G0W0 from PBE predicts that CaZn2P2 [No. 164] (at the r2SCAN geometry) has a computed least direct gap of 1.84 eV.
G0W0 from r2SCAN, plus r2SCAN's shift by spin-orbit coupling gives SrMgSnSe4 [No. 43] (lattice parameters and atomic positions from r2SCAN+rVV10) a computed least direct gap of 3.34 eV.
Experiment gives Gd3Ga5O12 (Ia-3d) a band gap of 5.7 eV (garnet, 298 K). HISS predicts that GGG [No. 230] (at the r2SCAN geometry) has a computed least direct gap of 6.18 eV.
Measurements on Tl2TeI6 (P21/c) find an optical gap of 1.47 eV (optical). G0W0 from PBE predicts that Tl2TeI6 [P21/c] (on the r2SCAN+rVV10 structure) has a computed least direct gap of 2.42 eV.
In the lab, Y2S3 (P21/m) shows a band gap of 2.58 eV (monoclinic). r2SCANh gives delta-diyttrium trisulfide (at the r2SCAN geometry) a computed least direct gap of 2.45 eV.
Experiment gives Cs2Hg3S4 (Ibam) a band gap of 2.81 eV (direct). G0W0 from r2SCAN gives Cs2Hg3S4 [No. 72] (lattice parameters and atomic positions from r2SCAN+rVV10) a computed least direct gap of 3.30 eV.
In experiments on SnTe (Fm-3m), the band gap is 0.18 eV. PBE0 predicts that rock-salt stannous telluride [No. 225] (at the r2SCAN geometry) has a computed least direct gap of 0.73 eV.
Experiment gives PbTe (Fm-3m) a smallest direct gap of 0.32 eV (rocksalt, 300 K, direct). B3LYP gives altaite (lead monotelluride) a computed least direct gap of 1.75 eV.
an optimally tuned hybrid with spin-orbit coupling predicts that Ba2HgS5 [No. 62] (lattice parameters and atomic positions from r2SCAN+rVV10) has a computed least direct gap of 3.37 eV.
B3LYP gives BaV2O6·H2O [P212121] (remark: it relaxed far from the starting structure) a computed least direct gap of 5.12 eV.
G0W0 from r2SCAN, plus r2SCAN's shift by spin-orbit coupling predicts that α-caesium lead chloride (lattice parameters and atomic positions from r2SCAN+rVV10) has a computed least direct gap of 2.51 eV.
In experiments on CsTbCdSe3 (Cmcm), the band gap is 2.67 eV (single crystal, (010) face). DD-RSH-CAM gives CsTbCdSe3 [No. 63] (lattice parameters and atomic positions from r2SCAN+rVV10) (remark: 4f levels left out) a computed least direct gap of 3.78 eV.